Calculated properties

Q: What does DFT (PBEsol) give for a 2D sheet of ordered WS₀.₅Se₁.₅?
A: The mean distance to the nearest neighbour is 2.461 Å, the height between the outermost atoms is 3.400 Å, the lattice constant a is 3.240 Å, the lattice constant b is 5.607 Å and the mean distance from the W site to its 6 nearest neighbours is 2.494 Å.

Q: What does rigid-ion Morse (force field) give for α-quartz GeO₂ (P3₂21, #154)?
A: The bulk modulus is 10 GPa.
In experiments on it, the bulk modulus is 39.1 GPa (α-quartz).

Q: What does optB86b-vdW give for Ge₂SiN₄ (Cc, #9) (remark: doubtful)?
A: The hole mass (harmonic mean over directions) is 1.323 m_e.

Q: What does PBE+SOC give for a 2D sheet of InBiSe₃ (remark: doubtful)?
A: The ionization potential is 6.1 eV.

Q: What does rVV10 give for ordered W₀.₅Mo₀.₅Te₂ (Pmma, #51) (uniaxial strain ε = -0.5% along [001])?
A: The calculated smallest direct gap is 0.835 eV.

Q: What does DFT (PBEsol) give for Nb₄TaZrN₆ (C2/m, #12) (+1% biaxial strain parallel to (100))?
A: The density of states within about 0.4 eV of the Fermi level is 0.326 states/eV per atom, the energy relative to the unstrained cell is 3.007 meV/atom and the mean in-plane stress, positive in tension is 4.670 GPa.

Task: estimate the r²SCAN+rVV10 result for InGa3Se3S (P3m1) (+1% biaxial strain in the (0001) plane).
Answer: electron effective mass 0.15 m_e

Task: estimate the DFT (PBE) result for Ti₄CN₃ (P4/mmm, #123) (uniaxial strain ε = +1% along [001]).
Answer: density of states within about 0.2 eV of the Fermi level 0.402 states/eV per atom, energy relative to the unstrained cell 1.448 meV/atom and uniaxial stress, positive in tension 4.773 GPa

Q: What does PBE+D3(BJ) give for TiPtS2Se2 (P3m1)?
A: The volume is 20 Å³/atom.

Task: estimate the DFT (PBE) result for CsW2O6 (Fd-3m).
Answer: formation energy -2.2 eV/atom

Task: estimate the RPBE result for a sheet of SbPbPCl (remark: doubtful).
Answer: work function 3.7 eV

Q: What does r²SCAN+D3(BJ) give for MoNbS₄ (P3̄m1, #164) (+0.8% biaxial strain parallel to (0001)) (remark: doubtful: the average over energy may be far from the value at the Fermi level itself, and can even change the other way)?
A: The density of states within about 0.4 eV of the Fermi level is 0.344 states/eV per atom.

Task: estimate the DFT (PBE) result for In₄P₂AsSb (Cm, #8) (remark: doubtful: it includes the strain energy of another functional's geometry).
Answer: formation energy -0.2 eV/atom

Q: What does RPBE give for KSbO₂ (R3̄m, #166) (remark: without LO-TO splitting)?
A: The highest zone-center phonon is 374 cm-1.

Q: What does DFT (PBEsol) give for Ti₂SO (Imm2, #44) (uniaxial strain ε = +1% along [100])?
A: The longest distance from O to its first shell of neighbours is 2.209 Å and the mean transverse strain is -0.295 %.

Task: estimate the DFT (PBEsol) result for β-FeB (-1% biaxial strain parallel to (001)).
Answer: magnetic moment 0.6 μB/atom
When unstrained FeB (beta-FeB type, Pnma) is measured, the saturation moment per atom is 0.55 μB (4 K, magnetometry).

Task: estimate the PBE+D3(BJ) result for Sn₂S₂SeTe (P3m1, #156).
Answer: bulk modulus 35 GPa

Q: What does DFT (PBEsol) give for ordered Sn₀.₂₅Ge₀.₇₅O₂ (Cmmm, #65) (uniaxial ε_[001] = -4.5%, ε⊥ = 0)?
A: The calculated smallest direct gap is 1.277 eV.

Q: What does SCAN give for ordered Hg₀.₅Zn₀.₅Se (R3m, #160) (-2% biaxial strain parallel to (0001)) (remark: doubtful: the gap is so narrow that the bands may be crossed or inverted)?
A: The calculated smallest direct gap is 0.043 eV.

Q: What does DFT (PBEsol) give for rhombohedral GeTe (+0.8% biaxial strain parallel to (112̄0))?
A: The volume is 27 Å³/atom.
When unstrained GeTe (Fm-3m) is measured, the volume is 27.16 Å³/atom (diffraction).

Task: estimate the DFT (PBEsol) result for Rh₆B₂Sn₅ (P6̄2m, #189) (uniaxial ε_[112̄0] = +1.6%, ε⊥ = 0).
Answer: density of states within about 0.4 eV of the Fermi level 0.312 states/eV per atom, energy relative to the unstrained cell 3.079 meV/atom and uniaxial stress, positive in tension 4.006 GPa

Q: What does MACE-MPA-0 (machine-learned potential) give for YIn2N3 (Immm) (remark: without LO-TO splitting)?
A: The highest zone-center phonon is 455 cm-1.

Task: estimate the RPBE result for CoGe₂ (Cmce, #64).
Answer: calculated band gap 0.0 eV
In the lab, CoGe2 (phase not stated) shows a band gap of 0 eV (metallic, no gap).

Q: What does r2SCAN meta-GGA give for InGa5N6 (P3m1)?
A: The lattice constant a is 3.244 Å, the lattice constant c is 15.94 Å, the density is 6.260 g/cm³ and the mean distance to the nearest neighbour is 1.961 Å.

Task: estimate the DFT (PBEsol) result for ordered W₀.₇₅Mo₀.₂₅O₃ (Amm2, #38) (uniaxial strain ε = -2% along [100]) (remark: doubtful).
Answer: electron effective mass 0.23 m_e

Q: What does DFT (PBEsol) give for CaSi₂ (P6/mmm, #191) (at the lattice parameters of BaSi₂)?
A: The elastic constant C44 is 9.53 GPa.

Q: What does DFT (PBE) give for SnHfO₄ (P3̄m1, #164) (at 2 GPa)?
A: The volume is 29 Å³/atom.

Task: estimate the DFT (PBEsol) result for AgCu2Al (Imm2).
Answer: formation energy -0.1 eV/atom

Q: What does PET-OMAD-S (machine-learned potential) give for MgIr2O4 (Fd-3m)?
A: The volume is 11 Å³/atom.

Q: What does r2SCAN meta-GGA give for Zn3InScO6 (R3m) (+1% uniaxial strain along [11-20])?
A: The lattice constant a is 3.384 Å, the lattice constant c is 41.58 Å, the density is 5.418 g/cm³, the mean distance to the nearest neighbour is 1.993 Å, the shortest distance from Zn to its first shell of neighbours is 1.937 Å and the longest distance from Zn to its first shell of neighbours is 2.051 Å.

Q: What does DFT (PBEsol) give for ordered MoS₁.₅Se₀.₅ (P3m1, #156) (+1.5% biaxial strain parallel to (0001))?
A: The electron effective mass is 0.62 m_e.

Q: What does WC give for a sheet of SnO (+4% uniaxial strain in its plane, at right angles to a shortest lattice vector)?
A: The hole mass (harmonic mean over directions) is 0.990 m_e, the energy relative to the unstrained cell is 0.325 meV/atom and the uniaxial stress, positive in tension is 0.144 N/m.